1. Li2SrSiS4 [I-42m]: HSE06 calculated E_g 3.78 eV [measured: band gap = 3.94 eV (powder, 295 K, diffuse reflectance)]
2. NaNO [P1̄]: HSE06 calculated E_g 3.84 eV
3. TmAgTe₂ [P3̄m1]: HSE06 (remark: 4f levels left out) calculated E_g 1.18 eV
4. Pt₂YbBa₂ [Immm]: r²SCAN calculated E_g 0.00 eV
5. double perovskite TaAlSr₂O₆: HSE06 calculated E_g 5.23 eV
6. Ba2OI2 [Ibam]: HSE06 calculated E_g 4.13 eV
7. InTeI [P2₁/c]: r2SCAN+rVV10 calculated E_g 1.96 eV
8. AuKBr₃ [C2/m]: HSE06 calculated E_g 1.01 eV
9. SiP₂ [P4̄2₁m]: HSE06 calculated E_g 1.95 eV [measured: SiP2 (Pnma): optical gap = 2.06 eV (5.5 K, A-exciton photoluminescence)]
10. Bi₄Li₂Na₃ [I4/mmm]: PBE calculated E_g 0.00 eV
11. SrHg(SCN)4 [I222], start: r²SCAN: GW (G₀W₀@r2SCAN) calculated E_g 4.21 eV
12. PbB₄O₇ [Pmn2₁]: r²SCAN calculated E_g 4.80 eV
13. PtPdMg₂Ba [I4mm]: LDA calculated E_g 0.00 eV
14. AuBaO₂ [P4/mmm]: r2SCAN+rVV10 calculated E_g 0.00 eV
15. CsBOS [R3m]: DD-r2SCANH with spin-orbit coupling calculated E_g 4.71 eV
16. RbTeO₂F [Cm]: HSE06 calculated E_g 3.73 eV
17. LiClO₂ [C2/m]: r2SCAN+rVV10 calculated E_g 3.22 eV
18. Ta₂CuNaN₄ [P3̄m1]: HSE06 calculated E_g 1.87 eV
19. ScTlS₂ [P6₃/mmc]: HSE06 calculated E_g 1.08 eV [measured: band gap = 1.51 eV (optical)]
20. SnBa₆N₂Te [P6̄m2]: r2SCAN+rVV10 calculated E_g 0.44 eV
21. TiHfO₄ [P2/c]: HSE06 calculated E_g 4.81 eV [measured: TiHfO4 (orthorhombic, Pbcn): optical gap = 3.42 eV (nanostructure, nanocrystalline sputtered film, allowed indirect transition, optical transmission)]
22. SnGeO₃ [R3̄]: an optimally tuned hybrid with spin-orbit coupling calculated E_g 3.94 eV
23. In₂Na₃As₃ [Pmmn]: HSE06 calculated E_g 0.27 eV
24. KCaF3 [Pm-3m]: r²SCAN calculated E_g 7.14 eV [measured: KCaF3 (Pnma): band gap = 10.86 eV]
25. KBrCl [I4/mmm]: HSE06 calculated E_g 3.41 eV
26. Ti₂PbBaO₆ [Amm2]: HSE06 calculated E_g 3.69 eV
27. rock-salt SrSe [Fm3̄m]: optB86b-vdW calculated E_g 2.17 eV [measured: band gap = 3.81 eV (NaCl type, single crystal, 2 K, indirect, X conduction band to Gamma valence band)]
28. ZnRbPO₄ [P2₁]: HSE06 calculated E_g 5.74 eV
29. Li2TaSbO6 [P-1]: DD-r2SCANH with spin-orbit coupling calculated E_g 6.43 eV
30. Sr₃Sb₂O₂Te₄ [C2/m]: r2SCAN+rVV10 calculated E_g 1.49 eV
31. ZnBa₂O₂Te [P4/mmm]: HSE06 calculated E_g 0.88 eV
32. Bi₂PbO₄ [C2/c]: PBE calculated E_g 2.04 eV